Within PBE, Ba2CaWO6 in I4/m (+1.2% biaxial strain in the (110) plane) (remark: doubtful) is found to have a m<sub>e</sub>* of 0.87 m0.
Within LDA, Rb<sub>3</sub>Ca<sub>2</sub>Cl<sub>7</sub> in I4/mmm is found to have a direction-averaged hole mass m<sub>h</sub> (harmonic mean) of 2.032 m0.
Within PBE, Ti<sub>5</sub>C<sub>2</sub>N<sub>3</sub> in R-3m (using the Zr<sub>5</sub>C<sub>2</sub>N<sub>3</sub> cell parameters) is found to have a mean NN distance of 2.294 Å and a mean distance between the titanium site and the 6 closest atoms of 2.322 Å.
Within PBE, Mg<sub>4</sub>SSe<sub>2</sub>Te in P3m1 is found to have a calculated smallest direct gap of 1.676 eV.
Within PBE, Ni<sub>5</sub>AuZn<sub>6</sub> in Pmmm (biaxially strained by +3% in the (100) plane, cell otherwise fixed) is found to have a density of states within about 0.4 eV of the Fermi energy of 0.417 states/eV per atom, an energy difference ΔE with respect to the unstrained lattice of 20.13 meV per atom and a mean in-plane stress (negative in compression) of 7.656 GPa.
AuGaSTe in Pm was studied in PET-OMat-S (machine-learned potential), where its volume per atom equals 29 Å³/atom.
Within PET-MAD-S 1.6 (machine-learned potential), GaAlO<sub>3</sub> in R3c (ε<sub>biax</sub> = +1% in the (0001) plane) is found to have a volume per atom of 9 Å³/atom.
Within rev-vdW-DF2, MoWP2Br2 in P-6m2 is found to have a lattice constant a of 3.225 Å, a c lattice constant of 12.41 Å, a theoretical density of 7.448 g cm⁻³ and a mean NN distance of 2.551 Å.
Within optB88-vdW, Ti<sub>4</sub>InAlO<sub>2</sub> in P-6m2 is found to have a density of states within about 0.2 eV of the Fermi energy of 0.672 states/eV per atom.
Li<sub>5</sub>ZrP<sub>3</sub> in C2/c was studied in PBE, where its mean distance between the zirconium site and the 4 closest atoms equals 2.523 Å.
Within PBEsol, TaCo<sub>4</sub>Ni<sub>3</sub>Si<sub>4</sub> in Pm is found to have a theoretical density of 8.679 g cm⁻³, a mean NN distance of 2.316 Å, a lattice constant a of 5.039 Å, a b of 3.637 Å, a c lattice constant of 7.380 Å and a β (conventional cell) of 94.17 deg.
C54 TiGe2 in Fddd was studied in PBEsol, where its volume per atom equals 16 Å³/atom. Measurements on it find a volume of 15.97 Å³/atom (diffraction).
Within SCAN, TaVO<sub>5</sub> in Pm (remark: doubtful: it includes the strain energy of another functional's geometry) is found to have an E<sub>form</sub> of -2.7 eV per atom.
Within PBEsol, Co<sub>3</sub>PdSi<sub>8</sub> in Cmmm is found to have a volume per atom of 13 Å³/atom.
Nb4TiCN4 in R3m (on the lattice of Nb4CrCN4) was studied in HSE06, where its calculated band gap equals 0.0 eV.
Within MACE-MPA-0 (machine-learned potential), Li2TaNbO6 in C2/c is found to have a largest normal-mode wavenumber at the simulation cell's Brillouin-zone center of 726.0 1/cm and an energy per atom referenced to the C2 atomic arrangement of 0.000 meV per atom.
Within LDA, anhydrous magnesium chloride in Fm-3m is found to have a volume per atom of 21 Å³/atom. When MgCl2 (P-3m1) is measured, the volume is 22.68 Å³/atom (diffraction).
Within LDA, MgZn<sub>3</sub>O<sub>4</sub> in P3m1 (uniaxial strain ε = +1.6% along [1-100]) is found to have a lattice constant a of 3.246 Å, a c lattice constant of 10.20 Å, a theoretical density of 5.136 g cm⁻³, a mean NN distance of 1.953 Å, a shortest bond length from O to its first coordination sphere of 1.944 Å and a largest O–ligand distance in the first coordination shell of 1.966 Å.
InGaN<sub>2</sub> in Cm (ε<sub>biax</sub> = +1.2% in the (010) plane) was studied in PET-OMAD-S (machine-learned potential), where its energy difference ΔE with respect to the unstrained lattice equals 3.431 meV per atom and its mean in-plane stress (negative in compression) equals 3.399 GPa.
Within LDA, rutile HfO2 in P42/mnm is found to have a volume per atom of 12 Å³/atom. When HfO2 (P21/c) is measured, the volume is 11.53 Å³/atom (diffraction).
Ga<sub>3</sub>Al<sub>3</sub>As<sub>5</sub>Sb in P3m1 (ε<sub>biax</sub> = -1% in the (0001) plane) was studied in GFN1-xTB (tight binding), where its volume per atom equals 23 Å³/atom.
Within PBEsol, orthorhombic barium dichloride is found to have a low-frequency dielectric constant of 10. When it is measured, the static permittivity is 11 (anhydrous).
Within PBEsol, Zn8S5Se3 in P3m1 is found to have a volume per atom of 20 Å³/atom.
Within PET-OMat-S (machine-learned potential), MgLuIn<sub>3</sub>Al<sub>3</sub> in P-4m2 is found to have a compression modulus of 56 GPa.